Simulation summary

L12 TiRh3 by BEEF-vdW -> average volume per atom 14.4 Å^3/atom; vs lab value: volume 13.96 Å³/atom (diffraction)
Cd2SeTe (space group P4/nmm, no. 129) by MS-PBEl -> average volume per atom 25.8 Å^3/atom
GeO (space group Imm2, no. 44), under 2 GPa pressure by r²SCAN+rVV10 -> a 2.947 Å, cell length b 12.15 Å, c lattice constant 3.880 Å, calculated density 4.236 g/cc, mean nearest-neighbour distance 1.932 Å, shortest bond length from O to its first coordination sphere 1.932 Å
LaPdZn2Si (space group Imm2, no. 44) by LDA -> average DOS within approximately ±0.2 eV of the Fermi level 0.527 states/eV per atom
Rb2NaInI4 (space group P2/m, no. 10) by PBEsol -> average volume per atom 42.3 Å^3/atom
Ba2SrAl2AsP3 (space group Cm, no. 8) by r2SCAN -> calculated density 4.003 g/cc, mean nearest-neighbour distance 2.652 Å, a 16.12 Å, cell length b 4.101 Å, c lattice constant 7.872 Å, β (conventional cell) 111.4 degrees
AgNO3 (space group R-3c, no. 167), strained +3% in shear between [0001] and [11-20] by r2SCAN -> calculated Eg^dir 2.158 eV
Ga2PSb (space group R3m), -1.2% biaxial strain in the (0001) plane by r2SCAN -> average volume per atom 24.0 Å^3/atom
KSc2NbO6 (space group C2/m, no. 12) by MACE-MPA-0 (machine-learned potential) (remark: without LO-TO splitting) -> highest phonon wavenumber at q = 0 (without LO–TO splitting) 755 cm^-1
Mo3Au2 (space group I4/mmm, no. 139) by HSE06 -> calculated band gap 0.00 eV
TeOF2 (space group P1, no. 1) by HSE06+D3(BJ) (remark: without LO-TO splitting) -> highest phonon wavenumber at q = 0 (without LO–TO splitting) 821 cm^-1
RaMgPH (space group P3m1, no. 156) by PBEsol -> average volume per atom 21.9 Å^3/atom